Relaxed structures from a DFT study of interstitial Fe in GeSe2 (I-42d)

They can include metastable forms and reference structures, such as a clean host or a free molecule. Learned potentials proposed many of the starting structures, and made any amorphous part.

A periodic cell (FeGe16Se32, charge +3, atomic moments summing to 4.5 μB), relaxed in r2SCAN+rVV10 with forces of up to 0.15 eV/Å left:
49
Lattice="-11.5864 0 0 0 -11.5864 0 -5.7932 -5.7932 9.6418" pbc="T T T"
Ge -0.035 -11.583 0.024
Ge -11.582 -5.696 0.033
Ge -5.827 -5.587 0.088
Ge -5.75 -0.138 0.158
Se -7.104 -7.497 0.759
Se -4.288 -10.202 1.208
Se -10.181 -10.122 1.204
Se -1.44 -7.163 1.203
Se -1.462 -1.453 1.227
Se -10.132 -4.286 1.254
Se -4.41 -4.317 1.434
Se -7.276 -1.469 1.363
Ge -5.768 -8.759 2.381
Ge -11.591 -8.63 2.39
Ge -11.594 -2.858 2.446
Ge -5.854 -2.854 2.633
Se -10.105 -7.174 3.537
Se -13.055 -10.085 3.569
Se -7.276 -10.102 3.596
Se -4.42 -7.228 3.563
Se -4.297 -13.012 3.743
Se -10.203 -12.942 3.659
Se -12.978 -4.366 3.67
Se -7.313 -4.313 3.813
Ge -2.928 -8.66 4.753
Ge -8.703 -8.609 4.77
Ge -14.467 -2.972 4.837
Ge -8.776 -14.357 4.884
Se -10.12 -10.09 5.978
Se -4.311 -10.132 6.006
Se -13.077 -7.212 5.959
Se -7.332 -7.116 6.012
Se -13 -13.007 6.117
Se -7.236 -13.034 6.077
Se -4.358 -4.278 6.118
Se -10.271 -4.213 6.211
Ge -8.572 -11.418 7.144
Ge -14.594 -5.893 7.169
Ge -14.493 -11.444 7.349
Ge -8.763 -5.815 7.361
Fe -11.734 -14.313 7.781
Se -15.932 -12.936 8.448
Se -13 -9.97 8.444
Se -10.221 -7.326 8.445
Se -7.294 -15.934 8.478
Se -7.227 -10.018 8.462
Se -15.968 -7.274 8.471
Se -9.97 -12.781 8.632
Se -13.188 -16.128 8.667

A periodic cell (FeGe16Se32, charge -1, atomic moments summing to 2.8 μB), relaxed in r2SCAN+rVV10:
49
Lattice="-11.5864 0 0 0 -11.5864 0 -5.7932 -5.7932 9.6418" pbc="T T T"
Ge -11.389 -5.718 0.065
Ge -11.593 -0.177 0.058
Se -10.017 -10.155 1.039
Se -7.299 -1.465 0.956
Se -1.24 -7.315 1.122
Se -4.508 -4.296 1.089
Se -4.395 -10.171 1.2
Se -7.284 -7.257 1.235
Se -1.328 -1.576 1.34
Se -10.1 -4.387 1.439
Fe -8.483 -11.466 2.351
Ge -11.451 -8.739 2.405
Ge -5.75 -8.637 2.421
Ge -5.881 -2.852 2.367
Ge -11.631 -3.069 2.951
Se -13.561 -4.701 3.365
Se -4.206 -7.176 3.475
Se -4.395 -13.08 3.577
Se -12.957 -10.156 3.568
Se -10.047 -7.3 3.663
Se -7.296 -4.212 3.656
Se -9.893 -12.654 3.775
Se -7.093 -10.154 3.771
Ge -14.409 -8.669 4.725
Ge -3.033 -3.13 4.686
Ge -8.593 -14.236 4.92
Ge -8.653 -8.713 4.946
Se -13.048 -13.198 5.717
Se -4.269 -10.166 5.869
Se -13.022 -7.249 6.021
Se -7.176 -7.197 6.012
Se -10.038 -4.247 5.995
Se -4.465 -4.346 6.139
Se -7.11 -13.05 6.338
Se -10.049 -10.071 6.276
Ge -14.431 -11.715 6.997
Ge -14.538 -5.831 7.179
Ge -8.631 -5.736 7.211
Ge -8.585 -11.558 7.421
Se -13.046 -10.257 8.238
Se -13.052 -15.922 8.303
Se -15.859 -13.011 8.336
Se -10.126 -7.203 8.329
Se -15.905 -7.321 8.412
Se -7.175 -15.992 8.525
Se -10.102 -13.033 8.522
Se -7.199 -10.097 8.649
Ge -11.572 -5.739 9.498
Ge -11.678 -11.626 9.59

A periodic cell (FeGe16Se32, charge -1, atomic moments summing to 2.9 μB), relaxed in r2SCAN+rVV10 with forces of up to 0.13 eV/Å left:
49
Lattice="-11.5864 0 0 0 -11.5864 0 -5.7932 -5.7932 9.6418" pbc="T T T"
Se -4.244 -10.37 0.881
Se -1.397 -1.279 1.029
Se -7.27 -7.323 1.076
Se -10.086 -4.242 1.083
Se -4.427 -4.408 1.283
Se -10.009 -10.113 1.392
Se -1.315 -7.09 1.366
Se -7.34 -1.453 1.353
Ge -5.764 -8.807 2.224
Ge -11.573 -2.783 2.252
Ge -11.464 -8.613 2.479
Ge -5.876 -2.948 2.464
Se -13.033 -4.255 3.412
Se -4.382 -7.304 3.46
Se -10.135 -13.016 3.564
Se -4.379 -13.042 3.572
Se -12.985 -10.085 3.58
Se -7.18 -10.119 3.594
Se -10.065 -7.189 3.745
Se -7.29 -4.359 3.725
Ge -2.931 -8.684 4.721
Ge -2.832 -2.849 4.711
Ge -8.572 -8.644 4.878
Ge -8.819 -2.93 4.872
Se -7.25 -13.031 5.905
Se -13.094 -7.202 5.877
Se -4.277 -4.308 5.879
Se -13.029 -13.004 5.987
Se -10.05 -10.182 5.962
Se -4.309 -10.123 5.996
Se -7.285 -7.24 6.242
Se -10.187 -4.35 6.155
Ge -14.49 -5.764 7.139
Ge -14.48 -11.584 7.22
Ge -8.585 -11.564 7.187
Ge -8.809 -6.143 7.785
Se -10.614 -7.695 8.226
Se -15.964 -13.057 8.346
Se -12.963 -10.133 8.34
Se -13.01 -16.023 8.418
Fe -9.184 -15.447 8.368
Se -6.766 -15.397 8.35
Se -7.171 -10.12 8.415
Se -15.943 -7.094 8.417
Se -9.954 -12.989 8.53
Ge -11.684 -6.08 9.537
Ge -17.305 -17.071 9.589
Ge -17.309 -11.567 9.617
Ge -11.632 -11.602 9.634

A periodic cell (FeGe16Se32, charge -1, atomic moments summing to 1.5 μB), relaxed in r2SCAN+rVV10 with forces of up to 0.15 eV/Å left:
49
Lattice="-11.5864 0 0 0 -11.5864 0 -5.7932 -5.7932 9.6418" pbc="T T T"
Ge -5.721 -5.893 0.092
Ge -11.563 -5.751 0.069
Se -9.954 -10.161 1.024
Se -7.404 -1.412 0.971
Se -4.421 -10.188 1.161
Se -1.33 -1.435 1.177
Se -7.256 -7.301 1.253
Se -1.502 -7.067 1.29
Se -4.198 -4.626 1.339
Se -10.077 -4.347 1.254
Ge -5.698 -2.889 2.247
Fe -8.647 -11.587 2.332
Ge -11.621 -8.723 2.302
Ge -5.819 -8.766 2.438
Ge -11.494 -2.852 2.487
Se -4.293 -12.991 3.563
Se -13.037 -10.204 3.579
Se -10.108 -7.351 3.599
Se -4.333 -7.354 3.639
Se -13.064 -4.294 3.601
Se -7.226 -4.216 3.586
Se -10.048 -12.83 3.8
Se -7.21 -10.27 3.786
Ge -2.894 -14.413 4.791
Ge -14.442 -8.79 4.821
Ge -8.577 -14.405 4.896
Ge -8.727 -8.733 4.899
Se -13.008 -7.259 5.937
Se -4.348 -4.326 5.928
Se -7.231 -7.262 6.045
Se -10.071 -4.32 6.017
Se -13.016 -13.037 6.073
Se -4.298 -10.17 6.112
Se -7.149 -13.029 6.191
Se -10.128 -10.139 6.192
Ge -14.475 -5.789 7.079
Ge -8.668 -5.797 7.229
Ge -14.443 -11.613 7.308
Ge -8.642 -11.592 7.343
Se -13.005 -15.899 8.207
Se -15.939 -7.269 8.217
Se -10.122 -13.092 8.426
Se -10.147 -7.238 8.415
Se -7.2 -15.969 8.456
Se -15.91 -13.034 8.505
Se -12.967 -10.216 8.537
Se -7.188 -10.101 8.466
Ge -11.658 -5.756 9.51
Ge -17.279 -5.855 9.553

A periodic cell (FeGe16Se32, charge -1, atomic moments summing to 4.2 μB), relaxed in r2SCAN+rVV10:
49
Lattice="-11.5864 0 0 0 -11.5864 0 -5.7932 -5.7932 9.6418" pbc="T T T"
Ge -11.489 -5.801 0.093
Se -10.008 -10.174 0.884
Se -7.199 -1.519 0.968
Se -4.41 -4.337 1.122
Se -4.339 -10.171 1.187
Se -7.254 -7.253 1.209
Se -1.309 -7.314 1.235
Se -10.11 -4.367 1.306
Se -1.369 -1.505 1.268
Fe -8.565 -11.569 2.282
Ge -5.759 -8.68 2.385
Ge -5.792 -2.9 2.401
Ge -11.427 -8.744 2.539
Ge -11.589 -2.985 2.707
Se -13.393 -4.562 3.457
Se -4.368 -13.052 3.606
Se -13.149 -10.209 3.583
Se -4.302 -7.236 3.567
Se -7.298 -4.247 3.61
Se -7.183 -10.154 3.704
Se -10.017 -7.096 3.75
Se -9.947 -12.723 3.817
Ge -2.909 -8.746 4.784
Ge -2.976 -3.036 4.767
Ge -8.569 -14.299 4.915
Ge -8.662 -8.604 4.9
Se -13.07 -13.142 5.902
Se -4.381 -10.161 6.016
Se -13.059 -7.293 5.995
Se -10.047 -4.227 6.017
Se -7.136 -7.214 6.057
Se -4.419 -4.351 6.119
Se -10.049 -10.055 6.171
Se -7.101 -13.022 6.256
Ge -14.496 -11.663 7.118
Ge -14.51 -5.854 7.187
Ge -8.607 -5.734 7.187
Ge -8.609 -11.543 7.342
Se -13 -15.951 8.3
Se -13.045 -10.22 8.316
Se -10.094 -7.212 8.301
Se -15.887 -13.042 8.416
Se -15.899 -7.372 8.364
Se -7.177 -15.987 8.512
Se -10.109 -13.027 8.45
Se -7.198 -10.135 8.593
Ge -11.514 -5.754 9.497
Ge -11.629 -11.616 9.594
Ge -17.338 -5.956 9.624

A periodic cell (FeGe16Se32, charge -2, atomic moments summing to 2.1 μB), relaxed in r2SCAN+rVV10 with forces of up to 0.19 eV/Å left:
49
Lattice="-11.5864 0 0 0 -11.5864 0 -5.7932 -5.7932 9.6418" pbc="T T T"
Ge -11.21 -11.161 0.087
Fe -1.929 -11.192 0.536
Se -4.236 -10.396 1.014
Se -9.638 -9.732 1.146
Se -10.173 -4.286 1.1
Se -1.894 -1.843 1.074
Se -7.403 -7.108 1.153
Se -4.46 -4.326 1.232
Se -1.298 -7.165 1.25
Se -7.318 -1.406 1.402
Ge -5.878 -8.688 2.215
Ge -11.323 -8.607 2.334
Ge -11.746 -2.911 2.305
Ge -5.91 -2.956 2.507
Se -12.987 -10.252 2.959
Se -4.405 -7.239 3.439
Se -10.226 -13.159 3.587
Se -13.017 -4.431 3.642
Se -7.228 -9.96 3.74
Se -7.323 -4.43 3.712
Se -4.464 -13.136 3.756
Se -10.181 -7.164 3.833
Ge -2.902 -8.76 4.456
Ge -14.455 -2.964 4.797
Ge -8.815 -3.011 4.914
Ge -8.654 -8.563 5.01
Se -4.306 -10.144 5.812
Se -13.087 -7.417 5.822
Se -7.365 -13.007 5.933
Se -13.038 -13.034 5.969
Se -10.165 -10.143 5.994
Se -4.277 -4.432 5.985
Se -10.057 -4.401 6.35
Se -7.301 -7.196 6.36
Ge -14.483 -11.537 7.112
Ge -8.781 -11.624 7.218
Ge -14.447 -5.935 7.156
Ge -8.692 -5.853 7.845
Se -16.006 -12.98 8.213
Se -10.532 -7.537 8.195
Se -6.769 -15.586 8.297
Se -13.047 -10.07 8.308
Se -13.004 -16.092 8.396
Se -7.291 -10.171 8.353
Se -10.217 -13.015 8.5
Se -15.891 -7.148 8.57
Ge -5.772 -11.555 9.539
Ge -11.703 -11.523 9.626
Ge -11.62 -6.045 9.59

A periodic cell (FeGe16Se32, charge -2, atomic moments summing to 2 μB), relaxed in r2SCAN+rVV10 with forces of up to 0.15 eV/Å left:
49
Lattice="-11.5864 0 0 0 -11.5864 0 -5.7932 -5.7932 9.6418" pbc="T T T"
Ge -5.986 -11.514 0.545
Se -10.282 -4.296 0.919
Se -4.321 -9.65 1.029
Se -7.129 -7.024 0.983
Se -1.549 -7.304 1.147
Se -1.452 -1.497 1.081
Se -10.233 -10.168 1.22
Se -4.11 -4.448 1.341
Fe -7.899 -4.621 1.385
Se -7.205 -2.321 1.458
Ge -11.684 -8.714 2.435
Ge -5.734 -8.45 2.413
Ge -11.638 -2.921 2.354
Ge -5.578 -3.168 3.064
Se -10.155 -7.153 3.435
Se -3.967 -12.774 3.465
Se -7.233 -9.985 3.465
Se -10.175 -13.162 3.597
Se -13.214 -10.156 3.57
Se -7.781 -4.947 3.683
Se -13.026 -4.307 3.65
Se -4.42 -7.102 3.853
Ge -8.75 -8.607 4.699
Ge -14.381 -14.262 4.8
Ge -8.855 -3.165 4.79
Ge -2.93 -8.649 4.867
Se -7.262 -13.184 5.704
Se -10.144 -10.208 5.756
Se -4.249 -4.246 5.931
Se -13.022 -7.238 6.046
Se -4.314 -10.106 6.127
Se -12.914 -12.999 6.177
Se -7.437 -7.344 6.185
Se -10.293 -4.312 6.297
Ge -8.635 -11.651 6.923
Ge -14.414 -5.664 7.235
Ge -14.444 -11.588 7.279
Ge -8.897 -5.866 7.422
Se -10.055 -13.004 8.199
Se -7.237 -10.24 8.203
Se -15.924 -7.169 8.304
Se -7.282 -15.971 8.391
Se -15.914 -13.083 8.423
Se -13.045 -15.9 8.53
Se -13.095 -10.08 8.628
Se -10.27 -7.138 8.783
Ge -5.914 -11.713 9.518
Ge -11.257 -11.429 9.563
Ge -5.804 -5.807 9.569

A periodic cell (FeGe16Se32, charge -3, atomic moments summing to 1.1 μB), relaxed in r2SCAN+rVV10 with forces of up to 0.13 eV/Å left:
49
Lattice="-11.5864 0 0 0 -11.5864 0 -5.7932 -5.7932 9.6418" pbc="T T T"
Ge -11.586 -11.48 0.037
Ge -5.806 -11.412 -0.001
Ge -6.075 -5.839 0.065
Se -9.527 -3.462 0.712
Ge -11.6 -5.764 0.842
Se -7.39 -1.352 0.864
Se -1.517 -7.61 1.246
Se -7.892 -6.826 1.239
Se -4.647 -4.263 1.174
Se -10.08 -10.122 1.276
Se -1.267 -1.401 1.341
Se -4.441 -10.087 1.355
Ge -11.114 -2.775 2.287
Ge -6.106 -2.743 2.317
Ge -6.077 -8.582 2.416
Ge -11.605 -8.826 2.567
Se -12.2 -4.702 2.986
Se -4.829 -12.922 3.633
Se -7.438 -4.238 3.644
Se -4.423 -7.277 3.679
Se -10.054 -12.871 3.814
Se -7.267 -10.214 3.839
Se -10.201 -7.382 3.85
Se -13.015 -10.205 3.852
Ge -3.174 -3.169 4.049
Ge -2.94 -8.643 4.852
Ge -8.678 -14.359 4.999
Ge -8.731 -8.833 5.02
Se -13.143 -13.37 5.381
Se -4.325 -10.236 5.934
Se -4.497 -4.224 5.895
Se -7.284 -7.271 6.085
Se -13.122 -7.109 6.064
Se -10.121 -4.287 6.143
Se -7.247 -13.015 6.335
Se -10.116 -10.197 6.391
Ge -14.528 -12.066 6.708
Ge -14.583 -5.512 7.088
Ge -8.68 -5.782 7.294
Ge -8.675 -11.632 7.642
Se -15.939 -13.121 8.197
Se -13.374 -10.504 8.192
Se -16.012 -6.987 8.268
Se -13.048 -15.761 8.379
Se -7.328 -15.877 8.535
Se -10.166 -7.148 8.494
Se -10.267 -13.084 8.658
Se -7.258 -10.259 8.908
Fe -15.238 -11.392 9.614

A periodic cell (FeGe16Se32, charge -2, atomic moments summing to 2 μB), relaxed in r2SCAN+rVV10 with forces of up to 0.10 eV/Å left:
49
Lattice="-11.5864 0 0 0 -11.5864 0 -5.7932 -5.7932 9.6418" pbc="T T T"
Ge -11.306 -5.979 0.114
Ge -5.91 -5.84 0.572
Se -4.121 -3.724 0.851
Se -1.914 -1.01 0.974
Se -10.144 -10.127 1.138
Se -7.552 -7.742 1.053
Fe -1.843 -3.3 1.234
Se -7.2 -1.384 1.175
Se -4.444 -10.199 1.263
Se -1.324 -7.313 1.263
Se -9.715 -4.84 1.442
Ge -11.305 -3.185 2.058
Ge -5.569 -2.663 2.345
Ge -6.022 -8.817 2.411
Ge -11.567 -8.819 2.487
Se -10.153 -13.104 3.324
Se -4.467 -7.342 3.511
Se -13.104 -4.403 3.453
Se -7.061 -4.179 3.479
Se -13.106 -10.223 3.628
Se -4.322 -12.914 3.845
Se -10.2 -7.434 3.831
Se -7.234 -10.267 3.855
Ge -8.611 -14.338 4.664
Ge -2.987 -8.733 4.767
Ge -14.436 -2.944 4.781
Ge -8.688 -8.811 5.013
Se -10.077 -4.24 5.763
Se -12.98 -13.115 6.02
Se -13.13 -7.288 5.956
Se -7.269 -7.2 6.04
Se -4.354 -4.382 5.971
Se -7.295 -12.951 6.064
Se -4.311 -10.207 6.067
Se -10.105 -10.149 6.355
Ge -8.706 -5.624 7.106
Ge -14.366 -11.621 7.25
Ge -14.573 -5.88 7.194
Ge -8.714 -11.653 7.571
Se -10.331 -7.016 8.105
Se -7.212 -15.772 8.228
Se -15.911 -13.15 8.254
Se -13.209 -15.935 8.365
Se -12.96 -10.277 8.49
Se -16.054 -7.236 8.471
Se -10.121 -13.032 8.782
Se -7.015 -10.165 8.766
Ge -11.662 -17.285 9.55
Ge -5.938 -17.285 9.59

A periodic cell (FeGe16Se32, charge -2, atomic moments summing to 3.6 μB), relaxed in r2SCAN+rVV10 with forces of up to 0.13 eV/Å left:
49
Lattice="-11.5864 0 0 0 -11.5864 0 -5.7932 -5.7932 9.6418" pbc="T T T"
Ge -11.287 -5.988 0.139
Ge -5.902 -5.888 0.581
Se -4.2 -3.722 0.8
Se -1.999 -0.958 1.045
Se -7.592 -7.786 1.066
Se -10.193 -10.139 1.151
Fe -1.879 -3.323 1.175
Se -7.221 -1.356 1.182
Se -4.465 -10.184 1.274
Se -1.326 -7.316 1.265
Se -9.707 -4.898 1.494
Ge -11.094 -2.94 1.807
Ge -5.611 -2.674 2.329
Ge -6.048 -8.821 2.426
Ge -11.588 -8.818 2.517
Se -10.024 -13.027 3.384
Se -12.956 -4.287 3.422
Se -4.486 -7.345 3.526
Se -7.069 -4.2 3.485
Se -13.119 -10.223 3.658
Se -4.335 -12.938 3.821
Se -7.228 -10.278 3.885
Se -10.213 -7.437 3.858
Ge -8.571 -14.334 4.684
Ge -14.404 -2.947 4.726
Ge -3.009 -8.733 4.785
Ge -8.692 -8.822 5.018
Se -10.063 -4.226 5.758
Se -4.326 -4.374 5.933
Se -12.988 -13.123 6.007
Se -13.148 -7.295 5.975
Se -7.242 -12.955 6.106
Se -4.31 -10.226 6.09
Se -7.281 -7.212 6.055
Se -10.105 -10.155 6.367
Ge -8.717 -5.624 7.104
Ge -14.591 -5.881 7.204
Ge -14.366 -11.642 7.269
Ge -8.733 -11.702 7.532
Se -10.348 -7.004 8.104
Se -7.191 -15.779 8.192
Se -15.915 -13.171 8.272
Se -13.233 -15.927 8.365
Se -12.925 -10.31 8.491
Se -16.079 -7.23 8.527
Se -7.037 -10.241 8.687
Se -10.094 -13.072 8.785
Ge -11.676 -17.271 9.55
Ge -6.011 -17.29 9.614

A periodic cell (FeGe32Se64, charge -2, atomic moments summing to 2.1 μB), relaxed in r2SCAN+rVV10:
97
Lattice="0 -11.5864 -9.6418 -11.5864 0 -9.6418 11.5864 0 -9.6418" pbc="T T T"
Ge 0.129 -11.506 -28.652
Se -1.327 -10.132 -25.392
Ge -2.793 -8.705 -24.165
Ge 2.867 -8.699 -24.004
Se -4.271 -10.103 -22.936
Se -1.477 -7.185 -22.939
Se 1.431 -10.116 -22.757
Ge -2.901 -11.552 -21.66
Ge 2.871 -5.776 -21.675
Se -1.475 -4.239 -20.704
Se -7.26 -10.212 -20.641
Se 4.4 -10.193 -20.469
Se 1.351 -7.149 -20.488
Se -1.492 -10.117 -20.411
Se -4.385 -7.177 -20.395
Ge -0.004 -11.566 -19.264
Ge 5.774 -5.817 -19.282
Ge -0.099 -5.688 -19.291
Ge -5.953 -5.9 -18.908
Se -9.821 -9.788 -18.188
Se -7.623 -7.677 -18.208
Se 1.406 -10.088 -18.067
Se 7.304 -10.14 -18.095
Se 4.363 -7.274 -18.062
Se -1.508 -7.187 -18.091
Se -4.497 -10.159 -18.049
Se -4.093 -4.277 -17.981
Se 1.325 -4.278 -18.04
Se -1.669 -1.47 -17.973
Ge -6.049 -8.77 -16.885
Ge -11.397 -8.655 -16.882
Ge 5.824 -8.74 -16.886
Ge -0.045 -8.621 -16.889
Ge -5.617 -2.876 -16.825
Ge -0.145 -2.884 -16.791
Se -4.528 -7.255 -15.799
Se -7.154 -4.394 -15.783
Se -1.525 -10.065 -15.739
Se 4.334 -10.146 -15.69
Se 7.273 -7.295 -15.694
Se 1.437 -7.23 -15.668
Se 4.277 -4.297 -15.718
Se 1.389 -1.4 -15.714
Se -10.181 -7.202 -15.457
Se -7.249 -10.205 -15.43
Se -1.399 -4.356 -15.418
Se -4.385 -1.409 -15.424
Ge -3.055 -8.666 -14.564
Ge -8.61 -2.963 -14.563
Ge 2.889 -8.696 -14.479
Ge 2.833 -2.849 -14.502
Ge -2.896 -2.883 -14.334
Se 7.188 -4.343 -13.378
Se -4.35 -10.2 -13.336
Se 1.435 -10.155 -13.307
Se -1.57 -7.275 -13.338
Se 4.341 -7.261 -13.278
Se -10.091 -4.33 -13.311
Se 1.456 -4.344 -13.303
Se -7.252 -1.464 -13.345
Se -4.367 -4.342 -13.18
Se 4.298 -1.47 -13.244
Se -7.266 -7.27 -13.145
Se -1.438 -1.438 -13.148
Ge -2.773 -11.581 -12.133
Ge 8.547 -5.816 -12.079
Ge 2.955 -5.737 -12.073
Ge -2.924 -5.828 -12.043
Ge 2.906 -0.005 -12.002
Se 7.304 -1.571 -11.058
Se 1.418 -7.212 -11.017
Se -1.429 -10.216 -10.799
Se -4.349 -7.266 -10.815
Se -7.284 -4.354 -10.795
Se -1.468 -4.393 -10.847
Se 4.365 -4.409 -10.788
Se -10.188 -1.431 -10.847
Se -4.352 -1.426 -10.849
Se 1.48 -1.435 -10.762
Ge 0.031 -5.828 -9.696
Fe 8.715 -2.872 -9.673
Ge 5.915 -0.06 -9.682
Ge -5.856 -0.008 -9.688
Se 1.465 -4.364 -8.506
Se -4.39 -4.344 -8.453
Se -7.292 -1.463 -8.492
Se -1.344 -7.265 -8.427
Se -1.425 -1.458 -8.439
Se 4.497 -1.484 -8.417
Ge -5.836 -2.881 -7.272
Ge 0.019 -2.942 -7.281
Se -1.462 -4.367 -6.103
Se -4.351 -1.462 -6.095
Se 1.513 -1.52 -6.118
Ge -2.903 -2.915 -4.893
Se -1.402 -1.459 -3.786
Ge 2.828 -0.094 -2.47

A periodic cell (FeGe32Se64, charge -2, atomic moments summing to 3.6 μB), relaxed in r2SCAN+rVV10:
97
Lattice="0 -11.5864 -9.6418 -11.5864 0 -9.6418 11.5864 0 -9.6418" pbc="T T T"
Se -1.509 -10.003 -25.188
Ge 2.859 -8.75 -24.112
Ge -2.888 -8.538 -23.935
Se 1.434 -10.183 -22.865
Se -4.307 -10.042 -22.767
Se -1.485 -7.071 -22.703
Ge -2.868 -11.583 -21.67
Ge 2.909 -11.577 -21.638
Ge -2.961 -5.73 -21.37
Se 1.488 -7.28 -20.601
Se -7.331 -10.321 -20.516
Se 4.246 -10.009 -20.464
Se -1.46 -10.167 -20.39
Se -4.415 -7.115 -20.235
Se -1.251 -4.279 -20.236
Ge 5.791 -11.374 -19.296
Ge 11.334 -11.428 -19.288
Ge 0.277 -5.842 -19.164
Ge -5.98 -5.819 -18.696
Se -4.207 -3.679 -18.441
Se -7.581 -7.76 -18.335
Se -10.254 -10.068 -18.114
Se 7.266 -9.976 -18.061
Se -1.306 -7.259 -18.103
Fe -1.914 -3.181 -18.066
Se -2 -0.813 -18.097
Se -4.451 -10.245 -18.049
Se 1.46 -10.195 -18.002
Se 4.394 -7.194 -18.039
Se 1.841 -4.786 -17.777
Ge 0.458 -2.839 -17.397
Ge -6.027 -8.797 -16.98
Ge 0.038 -8.723 -16.823
Ge 5.83 -8.604 -16.788
Ge 11.54 -8.634 -16.835
Ge 5.807 -2.929 -16.837
Se -4.513 -7.183 -15.999
Se -7.127 -4.288 -15.934
Se -1.381 -4.163 -15.848
Se -1.553 -10.064 -15.712
Se 1.566 -1.465 -15.745
Se -7.275 -10.245 -15.565
Se 4.41 -10.104 -15.621
Se -10.188 -7.246 -15.576
Se 1.477 -7.339 -15.54
Se 7.214 -7.145 -15.525
Se 4.424 -4.328 -15.527
Se -4.422 -1.282 -15.426
Ge -3.042 -8.515 -14.686
Ge -8.612 -2.986 -14.589
Ge -2.834 -2.812 -14.551
Ge 2.894 -2.868 -14.418
Ge 8.67 -2.876 -14.355
Ge 2.94 -8.758 -14.335
Se -1.552 -7.114 -13.473
Se -4.412 -9.988 -13.446
Se -7.223 -7.273 -13.368
Se -10.048 -4.402 -13.336
Se 1.453 -4.385 -13.314
Se -4.32 -4.237 -13.33
Se -1.409 -1.399 -13.267
Se 1.443 -10.237 -13.243
Se -7.311 -1.534 -13.244
Se 4.321 -7.289 -13.103
Se 4.345 -1.5 -13.116
Se 7.272 -4.226 -12.996
Ge -2.931 -11.335 -12.186
Ge -8.614 -5.841 -12.113
Ge -2.934 -5.726 -12.143
Ge 2.878 -5.759 -11.967
Ge -8.819 -0.183 -12
Se -1.383 -9.916 -11.117
Se 7.113 -1.148 -11.076
Se -4.317 -7.203 -10.895
Se 1.312 -7.229 -10.919
Se -7.175 -4.382 -10.926
Se -1.495 -4.332 -10.87
Se -4.324 -1.484 -10.894
Se 1.476 -1.447 -10.783
Se 4.272 -4.435 -10.676
Se -10.342 -1.462 -10.657
Ge -5.754 -5.789 -9.651
Ge -0.076 -5.798 -9.656
Ge -5.813 -0.102 -9.666
Ge 0.01 -0.029 -9.586
Se -1.512 -7.178 -8.371
Se 1.381 -4.373 -8.436
Se -4.326 -4.346 -8.428
Se -7.241 -1.552 -8.449
Se -1.455 -1.456 -8.383
Se 4.395 -1.224 -8.403
Ge 5.938 -2.649 -7.283
Ge -0.045 -2.942 -7.196
Se -4.34 -1.476 -6.003
Se 1.454 -1.522 -6.042
Se -1.485 -4.339 -5.923
Se -1.501 -1.324 -3.63

A periodic cell (FeGe16Se32, charge -1, atomic moments summing to 2.9 μB), relaxed in r2SCAN+rVV10 with forces of up to 0.14 eV/Å left:
49
Lattice="-11.5864 0 0 0 -11.5864 0 -5.7932 -5.7932 9.6418" pbc="T T T"
Ge -11.303 -5.992 0.106
Ge -5.851 -5.905 0.434
Se -4.179 -3.785 0.828
Se -1.937 -1.003 1.028
Se -7.53 -7.667 1.108
Se -10.166 -10.131 1.172
Fe -1.903 -3.33 1.182
Se -7.218 -1.379 1.178
Se -4.436 -10.162 1.255
Se -1.32 -7.309 1.26
Se -9.742 -4.791 1.404
Ge -11.322 -3.148 2.108
Ge -5.613 -2.676 2.34
Ge -5.993 -8.791 2.434
Ge -11.57 -8.802 2.521
Se -10.154 -13.08 3.37
Se -4.446 -7.321 3.54
Se -13.097 -4.434 3.468
Se -7.071 -4.177 3.507
Se -13.088 -10.21 3.671
Se -4.308 -12.932 3.793
Se -7.238 -10.24 3.838
Se -10.191 -7.39 3.824
Ge -8.621 -14.347 4.684
Ge -2.977 -8.716 4.798
Ge -14.435 -2.94 4.774
Ge -8.678 -8.773 4.994
Se -10.073 -4.245 5.795
Se -12.98 -13.121 6
Se -13.119 -7.293 6.013
Se -4.339 -4.379 5.96
Se -7.266 -12.948 6.052
Se -4.313 -10.21 6.064
Se -7.256 -7.201 6.066
Se -10.105 -10.132 6.31
Ge -8.701 -5.635 7.131
Ge -14.386 -11.642 7.236
Ge -14.559 -5.854 7.218
Ge -8.739 -11.674 7.474
Se -10.317 -7.02 8.153
Se -7.217 -15.778 8.27
Se -15.913 -13.173 8.27
Se -13.186 -15.912 8.381
Se -12.961 -10.306 8.472
Se -16.039 -7.228 8.479
Se -10.103 -13.109 8.66
Se -7.048 -10.232 8.699
Ge -11.659 -17.274 9.57
Ge -5.931 -17.298 9.601
